Q: What does r2SCAN give for hexagonal ZnAg3 (P6_3/mmc)?
A: The volume is 16.5 Å³/atom.

Task: estimate the HSE06@PBE result for CdGeO3 (R-3c) (-1% biaxial strain in the (0001) plane).
Answer: calculated smallest direct gap 2.848 eV

Task: estimate the AM05 result for orthorhombic YScInN3 (Imm2).
Answer: calculated band gap 1.08 eV

Task: estimate the PBE+D3(BJ) result for NbWMo2Se8 (Pmm2) (-1.5% biaxial strain in the (010) plane) (remark: doubtful).
Answer: density of states within about 0.4 eV of the Fermi level 0.298 states/eV per atom

Q: What does PBEsol give for monoclinic H2CdSnO4 (Pm)?
A: The energy of formation is -1.37 eV/atom.

Task: estimate the PBEsol result for orthorhombic VCoSi (Pnma) (+3% biaxial strain in the (001) plane, other dimensions held).
Answer: energy relative to the unstrained cell 31.35 meV/atom and mean in-plane stress, positive in tension 13.33 GPa

Q: What does GFN1-xTB (tight binding) give for CaF2-type CoSi2 (-2% uniaxial strain along [111])?
A: The energy relative to the unstrained cell is 2.705 meV/atom and the uniaxial stress, positive in tension is -3.305 GPa.

Task: estimate the PET-MAD-S 1.6 (machine-learned potential) result for Zr3GeO8 (Immm).
Answer: volume 11.9 Å³/atom
Experimentally, Zr3GeO8 (I-42m) has a volume of 10.91 Å³/atom (diffraction).

Q: What does PBE give for FeSi-type RuSi (remark: doubtful: the gap is so narrow that the bands may be inverted)?
A: The hole mass (harmonic mean over directions) is 1.411 m_e.

Task: estimate the SCAN result for PtAgCu4 (Cm) (remark: doubtful: it includes the strain energy of another functional's geometry).
Answer: energy of formation -0.01 eV/atom

Task: estimate the CHGNet 0.3.0 (machine-learned potential) result for tetragonal KNaPbN2 (P-4m2) (+1.5% uniaxial strain along [110]).
Answer: energy relative to the unstrained cell 1.346 meV/atom and uniaxial stress, positive in tension 1.283 GPa

Q: What does PBEsol give for trigonal InGa3Al2Sb6 (P3m1)?
A: The energy of formation is -0.09 eV/atom.

Q: What does PBE give for tetragonal TaNbRu2 (P4/mmm)?
A: The density of states within about 0.2 eV of the Fermi level is 0.866 states/eV per atom.

Q: What does r2SCAN give for tetragonal BaSnO2 (P4mm)?
A: The bulk modulus is 49 GPa.

Task: estimate the MACE-MPA-0 (machine-learned potential) result for hexagonal Zr2TiN (P6_3/mmc).
Answer: elastic constant C44 11.63 GPa

Q: What does HSE06 give for orthorhombic perovskite BaTiO3 (+1.5% uniaxial strain along [001], other dimensions held)?
A: The calculated smallest direct gap is 4.048 eV.
Measurements on unstrained BaTiO3 (P4mm) find a smallest direct gap of 3.05 eV (298 K, optical absorption).

Task: estimate the PBE result for monoclinic HfZr2WC4 (Cm) (remark: doubtful: it includes the strain energy of another functional's geometry).
Answer: energy of formation -0.75 eV/atom

Q: What does PET-OMAD-S+D3(BJ) (machine-learned potential) give for tetragonal Sn5MgO6 (P4mm) (+2.25% biaxial strain in the (001) plane)?
A: The volume is 16.2 Å³/atom.

Q: What does HSE06 give for a sheet of ScSbTe3 (remark: doubtful)?
A: The ionization energy is 4.86 eV.

Q: What does HSE06 give for rhombohedral PbSn3S4 (R-3m) (at 3 GPa) (remark: doubtful: the step to a band edge, which was taken from another method's bands, may not hold here)?
A: The calculated band gap is 0.00 eV.

Task: estimate the rev-vdW-DF2 result for hexagonal Al2PCl (P-6m2).
Answer: hole mass (harmonic mean over directions) 0.781 m_e

Task: estimate the PBEsol result for rhombohedral IrAl3 (R-3m) (-2.4% uniaxial strain along [1-100]).
Answer: volume 14.9 Å³/atom

Q: What does GLLB-SC give for trigonal W2SSeTe2 (P3m1)?
A: The calculated band gap is 1.06 eV.

Task: estimate the SevenNet-l3i5 (machine-learned potential) result for cubic MnPtNi6 (Fm-3m) (-0.75% uniaxial strain along [001]).
Answer: energy relative to the unstrained cell 0.232 meV/atom and uniaxial stress, positive in tension -0.843 GPa